Simulation summary

Formula, Space group, System, Method, Remark, Average volume per atom [Å^3/atom], lab value
BaSrTi2O6, Fm-3m, -3% biaxial strain in the (111) plane, rigid-ion Morse (force field), -, 11.9, -
zirconium orthosilicate (ZrSiO4), "R-3m, rhombohedral", at 6 GPa, DFT (PBE), -, 21.6, ZrSiO4 (I41/amd) at ambient pressure: volume = 10.90 Å³/atom (diffraction)
Au4NF, "P-43m, cubic", at 2.5 GPa, DFT (PBEsol), doubtful, 18.1, -
rhombohedral double perovskite Ba2BiTaO6, -, -, DFT (PBE), -, 16.1, -
Pb4SSeTe2, "Pmm2, orthorhombic", -0.8% biaxial strain in the (001) plane, PET-MAD-S 1.6 (machine-learned potential), -, 31.4, -
MnCoPtNi, Pmmm, -, DFT (PBE), -, 12.7, -
WNbO4, "Cmmm, orthorhombic", +3% biaxial strain in the (001) plane, PET-MAD-S 1.6 (machine-learned potential), -, 11.9, -
thiogallate-type cadmium thioaluminate, -, +2% biaxial strain in the (110) plane, DFT (PBEsol), -, 22.7, unstrained CdAl2S4 (I-4): volume = 22.82 Å³/atom (diffraction)
wurtzite Si0.5Ge0.5, "P6_3mc, hexagonal", +2.4% biaxial strain in the (11-20) plane, DFT-LDA, -, 21.6, -
Cu4Mn4PAs3, "Amm2, orthorhombic", +2% biaxial strain in the (001) plane, DFT (PBEsol), not the ground state, 13.3, -
w-BN, P63mc, -, LAK, -, 6.0, BN (F-43m): volume = 5.91 Å³/atom (diffraction)
WMo2ReS8, Imm2, -, PBE+D3(BJ), -, 17.2, -